* BaAgZn2 (space group R3m), neutral Zn-on-Ag antisite, 32-atom cell: r2SCAN+SOC N(E) within ~0.4 eV of EF 0.553 states/eV per atom
* Ga₄PBiSb₂ (space group P4̄2m): rMS-RPBEl E_f -0.1 eV/atom
* CN, (010) film, about 11 Å thick, with Si for the outermost C: HISS (remark: doubtful: this k-mesh is coarse for a metal) E_vac − EF 5.6 eV
* Rh₂ScSi(100) (space group I4/mmm), film 6.2 angstroms in thickness: HSE06 E_vac − EF 4.1 eV
* ZnNi₂Y(001) (space group Pmma), film 13.0 angstroms in thickness: GGA-PBEsol specific surface energy 1.0 J/m^2
* Sn₅AuSb₄ (space group I4/mmm): GGA-PBEsol (remark: without LO-TO splitting) highest-frequency Γ mode without LO–TO splitting 135 cm-1
* Mo₂NbTiN₄(112̄0) (space group P6̄m2), film 4.3 angstroms in thickness: r2SCAN+SOC specific surface energy 2.7 J/m^2
* VTiO₄(010) (space group Imm2), film 3.8 angstroms in thickness: r²SCAN (remark: doubtful) total magnetic moment per atom 0.2 μB/atom
* ScCoNiGe2 (space group I-4m2): GGA-PBEsol elastic stiffness constant C13 121.5 GPa, elastic stiffness constant C33 238.2 GPa, elastic stiffness constant C44 64.97 GPa, maximum local spin moment 0.589 μB, Poisson's ratio (Hill) 0.323, longitudinal sound velocity vl (polycrystalline) 5.497 km s⁻¹
* InAg₂Ca (space group P6₃/mmc): WC N(E) within ~0.2 eV of EF 0.427 states/eV per atom
* orthorhombic perovskite yttrium indium oxide, Ga_In defect, 25% Ga doping: r²SCAN calculated maximum gap around the Fermi energy 3.561 eV, calculated E_LUMO − E_HOMO 3.561 eV; vs experiment: undoped YInO3 (P63cm): band gap = 3.8 eV (powder, diffuse reflectance edge)
* Sr₂SeBr₂, Cl_Br defect in a sheet, site fraction 1/14: HSE06 substitution energy -0.4 eV